{"compound": "K2InGaTe4", "space_group": "I-4", "method": "DFT-r2SCAN", "ΔHf [eV atom⁻¹]": -0.82}
{"compound": "Cu4LaSb3O4S2Se2", "space_group": "I4mm, #107", "method": "DFT-HSE06", "ΔHf [eV atom⁻¹]": -1.06}
{"compound": "La4GaSb", "space_group": "C2/c, #15", "method": "DFT-PBEsol", "ΔHf [eV atom⁻¹]": -0.63}
{"compound": "Ag3Br3Cl2", "space_group": "Cm, #8", "method": "TM", "remark": "doubtful: it includes the strain energy of another functional's geometry", "ΔHf [eV atom⁻¹]": -0.41}
{"compound": "Ge2SiN4", "space_group": "R3m, #160", "method": "SevenNet-0 (machine-learned potential)", "ΔHf [eV atom⁻¹]": -0.28}
{"compound": "Sr2GeNAs", "space_group": "P21/m", "method": "DFT (LDA)", "remark": "doubtful: it includes the strain energy of another functional's geometry", "ΔHf [eV atom⁻¹]": -1.01}
{"compound": "InGa2Al3SbP5", "space_group": "R3, #146", "method": "DFT-PBEsol", "ΔHf [eV atom⁻¹]": -0.35}
{"compound": "Fr3K2AgP2", "space_group": "R-3m", "method": "PET-MAD-S 1.6 (machine-learned potential)", "ΔHf [eV atom⁻¹]": -0.29}
{"compound": "Hf3Zn3N", "space_group": "Fd-3m, #227", "method": "PET-MAD-S 1.6 (machine-learned potential)", "ΔHf [eV atom⁻¹]": -0.82}
{"compound": "ScCu5", "space_group": "F-43m, #216", "method": "DFT (LDA)", "ΔHf [eV atom⁻¹]": -0.17}
{"compound": "Sc5PtAu4", "space_group": "P4/mmm, #123", "method": "SG4", "remark": "doubtful: it includes the strain energy of another functional's geometry", "ΔHf [eV atom⁻¹]": -0.86}
{"compound": "CsRb2ScF6", "space_group": "Fm-3m, #225", "method": "DFT-HSE06", "ΔHf [eV atom⁻¹]": -3.36}
{"compound": "FeRuCoNi", "space_group": "Fmmm, #69", "method": "DFT-HSE06", "remark": "doubtful: it includes the strain energy of another functional's geometry", "ΔHf [eV atom⁻¹]": 0.04}
{"compound": "YNiAl3", "space_group": "Pnma, #62", "method": "DFT-HSE06", "remark": "doubtful: it includes the strain energy of another functional's geometry", "ΔHf [eV atom⁻¹]": -0.67, "experimental value": "formation enthalpy = -299 kJ/mol (high-temperature direct synthesis calorimetry)"}
{"compound": "MgZr3", "space_group": "Pmmn, #59", "method": "DFT (LDA)", "ΔHf [eV atom⁻¹]": 0.03}
{"compound": "ScZr4In", "space_group": "Cmmm, #65", "method": "PET-OMat-S (machine-learned potential)", "ΔHf [eV atom⁻¹]": -0.17}
{"compound": "Cu2Bi2O2SSe", "space_group": "P4mm, #99", "method": "HSE06+D3(BJ)", "remark": "doubtful: it includes the strain energy of another functional's geometry", "ΔHf [eV atom⁻¹]": -0.80}
{"compound": "RhCoNiAl3", "space_group": "P3m1, #156", "method": "MACE-MPA-0 (machine-learned potential)", "ΔHf [eV atom⁻¹]": -0.76}
{"compound": "Zr3Co2Cu", "space_group": "P4/mmm, #123", "method": "MACE-MPA-0 (machine-learned potential)", "ΔHf [eV atom⁻¹]": -0.23}
{"compound": "Ag2GaAl4", "space_group": "R-3m, #166", "method": "DFT-HSE06", "remark": "doubtful: it includes the strain energy of another functional's geometry", "ΔHf [eV atom⁻¹]": -0.02}
{"compound": "TlIn3Sc4O8", "space_group": "Pm, #6", "method": "DFT-r2SCAN", "ΔHf [eV atom⁻¹]": -2.52}
{"compound": "CaBiBS4", "space_group": "C2/m, #12", "system": "two-dimensional (2D) nanosheet, 1 layer", "method": "rVV10", "ΔHf [eV atom⁻¹]": -0.92}
{"compound": "AuSn2Sb", "space_group": "R-3m, #166", "method": "optB86b-vdW", "remark": "doubtful: it includes the strain energy of another functional's geometry", "ΔHf [eV atom⁻¹]": -0.10}
{"compound": "Ag4TiSiTe6", "space_group": "Cm, #8", "method": "SevenNet-0 (machine-learned potential)", "ΔHf [eV atom⁻¹]": -0.19}
{"compound": "LiSrP", "space_group": "P63/mmc, #194", "method": "DFT-r2SCAN", "ΔHf [eV atom⁻¹]": -1.16}
{"compound": "In10AlGaP12", "space_group": "Cm, #8", "method": "DFT-r2SCAN", "ΔHf [eV atom⁻¹]": -0.40}
{"compound": "Y2Sc6SbAs7", "space_group": "Imm2, #44", "method": "DFT-PBEsol", "ΔHf [eV atom⁻¹]": -1.36}
{"compound": "Cs4MgP2", "space_group": "R-3m, #166", "method": "r²SCAN+D3(BJ)", "remark": "doubtful: it includes the strain energy of another functional's geometry", "ΔHf [eV atom⁻¹]": -0.46}
{"compound": "Rb2CdSn", "space_group": "Cmcm, #63", "method": "LAK", "remark": "doubtful: it includes the strain energy of another functional's geometry", "ΔHf [eV atom⁻¹]": -0.27}
{"compound": "Fr6H2Br3F", "space_group": "Cm", "method": "PET-MAD-S 1.6 (machine-learned potential)", "ΔHf [eV atom⁻¹]": -1.44}
{"compound": "CuHfP2", "space_group": "P4/nmm, #129", "method": "WC", "ΔHf [eV atom⁻¹]": -0.78}
{"compound": "Mn2FePdNi2", "space_group": "P4mm, #99", "method": "DFT-HSE06", "remark": "doubtful: it includes the strain energy of another functional's geometry", "ΔHf [eV atom⁻¹]": -0.34}